DFT results

Ti2Ir intermetallic [Fd-3m] was studied in DFT-PBEsol, where its cell volume per atom equals 16.0 A^3/atom.

Within DFT-r2SCAN, Pt2NiAl3 [P-4m2] (at 12 GPa) is found to have a cell volume per atom of 15.4 A^3/atom.

C18H18Cl2N2O2 [P-1] (under biaxial strain of -2% in the (010) plane) was studied in PET-OMat-S+D3(BJ) (machine-learned potential), where its cell volume per atom equals 9.7 A^3/atom. Measurements on unstrained C18H18Cl2N2O2 (P-1) find a volume of 10.47 Å³/atom (295 K, diffraction).

NaCP [Cm] (at 0.5 GPa) was studied in optPBE-vdW, where its cell volume per atom equals 22.0 A^3/atom.

Within vdW-DF3-opt2, MgAu5Ag2 intermetallic [I4/mmm] is found to have a cell volume per atom of 17.3 A^3/atom.

Cs2Sr2PAs [P4mm] (under biaxial strain of -2.25% in the (001) plane) was studied in DFT-PBEsol, where its cell volume per atom equals 37.6 A^3/atom.

Within DFT-PBEsol, NaBaLaBr6 [P3] (-1% biaxial strain in the (0001) plane) is found to have a cell volume per atom of 29.4 A^3/atom.

Within DFT-PBEsol, full-Heusler MnCo2Sn (under uniaxial strain of +3% in the [110] direction) is found to have a cell volume per atom of 13.0 A^3/atom. As measured, unstrained MnCo2Sn (Fm-3m) has a volume of 13.57 Å³/atom (diffraction).

Within SevenNet-0+D3(BJ) (machine-learned potential), Ba5N4 (barium nitride) [Cmce] (remark: doubtful: it relaxed to a cell whose proportions differ from the given one's by over 8%) is found to have a cell volume per atom of 23.5 A^3/atom.

IrRuZnGa [F-43m] (-2% biaxial strain in the (110) plane) was studied in DFT-PBEsol, where its cell volume per atom equals 13.1 A^3/atom.

ZrNbMnFe intermetallic [F-43m] was studied in DFT (LDA), where its cell volume per atom equals 14.1 A^3/atom.

Within DFT-r2SCAN, Fe2Ni4SeS3 [Cm] is found to have a cell volume per atom of 12.5 A^3/atom.

Within DFT-PBEsol, Ca3MgGe6 (calcium magnesium germanide) [Pm] is found to have a cell volume per atom of 26.1 A^3/atom.

MgCd3S2Se2 [R3m] was studied in DFT-HSE06, where its cell volume per atom equals 21.0 A^3/atom.

Within PET-OMat-S (machine-learned potential), YAg2Zn [C2/c] is found to have a cell volume per atom of 20.4 A^3/atom.

Within r2SCAN+rVV10, Ge5Te6 [R-3m] (under biaxial strain of +1% in the (0001) plane) is found to have a cell volume per atom of 27.2 A^3/atom.

ZrTi3Co2Ni2Ge4 [Pm] was studied in r2SCAN+rVV10, where its cell volume per atom equals 14.0 A^3/atom.

Within PET-OMat-S (machine-learned potential), Ba4AgAu2Bi intermetallic [R3m] (25% unlike-species pairs, R3m ordering) is found to have a cell volume per atom of 35.8 A^3/atom.

Within DFT-PBEsol, Zr6NiBi2 [P-62m] is found to have a cell volume per atom of 21.5 A^3/atom.

Within DFT (LDA), Ti3Sn intermetallic [Pm-3m] (under biaxial strain of -0.8% in the (001) plane) is found to have a cell volume per atom of 16.8 A^3/atom.

Within MACE-MPA-0 (machine-learned potential), Y2TiLi6 intermetallic [P6/mmm] is found to have a cell volume per atom of 21.5 A^3/atom.

ZrSnTe4 (zirconium tin telluride) [Cmc2_1] (under uniaxial strain of +2.25% in the [010] direction) was studied in rev-vdW-DF2, where its cell volume per atom equals 32.1 A^3/atom.

Within SevenNet-0 (machine-learned potential), LaCoPdSb2 (lanthanum cobalt palladium antimonide) [P4/nmm] is found to have a cell volume per atom of 21.5 A^3/atom.

Within DFT-r2SCAN, SrHfO3 (strontium hafnium oxide) [Cmcm] (under uniaxial strain of +1% in the [100] direction) is found to have a cell volume per atom of 21.0 A^3/atom.

BaPbTi2O6 (barium lead titanium oxide) [Amm2] (at 20 GPa) was studied in PET-MAD-S 1.6 (machine-learned potential), where its cell volume per atom equals 11.3 A^3/atom.

Within MACE-MPA-0 (machine-learned potential), Pb2MgSe3 [Immm] is found to have a cell volume per atom of 27.2 A^3/atom.

Within rev-vdW-DF2, Sb2O3 [Pccn] is found to have a cell volume per atom of 16.5 A^3/atom. Experimentally, Sb2O3 (Pccn) has a volume of 16.50 Å³/atom (diffraction).

Ba2Ag4InPb3 [P-4m2] was studied in MS-B86bl, where its cell volume per atom equals 28.2 A^3/atom.

CaSn2Bi2 intermetallic [R-3m] (under biaxial strain of -2% in the (10-10) plane) was studied in DFT-PBEsol, where its cell volume per atom equals 30.7 A^3/atom.

Zr4PdSi4 [C2/m] was studied in DFT-PBEsol, where its cell volume per atom equals 16.9 A^3/atom.

Within DFT-r2SCAN, SrLaCu2Ge12 (strontium lanthanum copper germanide) [I4/mmm] (under biaxial strain of +0.5% in the (100) plane) is found to have a cell volume per atom of 20.7 A^3/atom.

ScZr4Tl5 intermetallic [P4/mmm] was studied in PET-OMat-S (machine-learned potential), where its cell volume per atom equals 23.0 A^3/atom.